DFT results

linear response in PBEsol run on orthorhombic tungsten phosphide finished: electron-phonon coupling λ = 0.44; vs lab value: electron–phonon coupling constant = 0.453 (single crystal, by McMillan's formula, McMillan formula)
linear response in PBEsol run on cubic Laves phase Pd₂Ca finished: electron-phonon coupling λ = 0.23
linear response in PBEsol run on orthorhombic Sr₃Li₄Ge₂Sb₂ (Immm) finished: electron-phonon coupling λ = 0.22
linear response in PBEsol run on tetragonal YC2 (I4/mmm) finished: electron-phonon coupling λ = 0.54
linear response in PBEsol run on cubic platinum cadmium antimonide (PtCdSb) (F-43m) finished: electron-phonon coupling λ = 0.40
linear response in PBEsol run on tetragonal lanthanum platinum silicide (LaPt₃Si) (P4mm) finished: electron-phonon coupling λ = 0.51
linear response in PBEsol run on trigonal scandium sulfide (Sc₅S₄) (P-3m1) finished: electron-phonon coupling λ = 0.58
linear response in PBEsol run on cubic cadmium polonide (Fm-3m) finished: electron-phonon coupling λ = 1.14
linear response in PBEsol run on orthorhombic intermetallic Y₂MgTlPb₂ (Immm) finished: electron-phonon coupling λ = 0.40
linear response in PBEsol run on La2Al (I4/mcm) finished: electron-phonon coupling λ = 1.13
linear response in PBEsol run on orthorhombic niobium tungsten boride (NbWB₂) (Amm2) finished: electron-phonon coupling λ = 0.52
linear response in PBEsol run on tetragonal intermetallic CaZnAl₃ (I4mm) finished: electron-phonon coupling λ = 0.21
linear response in PBEsol run on rhombohedral scandium tin iodide (Sc₂SnI₂) (R-3m) finished: electron-phonon coupling λ = 0.19
linear response in PBEsol run on hexagonal intermetallic LuCd₂ (P6/mmm) finished: electron-phonon coupling λ = 0.41
linear response in PBEsol run on rhombohedral zirconium tantalum carbide (ZrTaC₂) (R-3m) finished: electron-phonon coupling λ = 0.51
linear response in PBEsol run on CuAs (P63/mmc) finished: electron-phonon coupling λ = 0.72
linear response in PBEsol run on rhombohedral Nb₂CN (R-3m) finished: electron-phonon coupling λ = 0.73
linear response in PBEsol run on hexagonal lanthanum gallium iodide (La₂Ga₂I) (P6₃/mmc) finished: electron-phonon coupling λ = 0.26
linear response in PBEsol run on ScBe2P2 (P-3m1) finished: electron-phonon coupling λ = 0.29
linear response in PBEsol run on Hf2Nb5Ag (P4/mmm) finished: electron-phonon coupling λ = 0.86
linear response in PBEsol run on trigonal Al₄Ca₄Si₄H₃ (P3m1) finished: electron-phonon coupling λ = 0.48
linear response in PBEsol run on trigonal intermetallic K₂GaPb₆ (P-3m1) finished: electron-phonon coupling λ = 1.20
linear response in PBEsol run on rhombohedral intermetallic Na₂PdAg₃ (R-3m) finished: electron-phonon coupling λ = 0.14
linear response in PBEsol run on HfBeB (I41md) finished: electron-phonon coupling λ = 0.45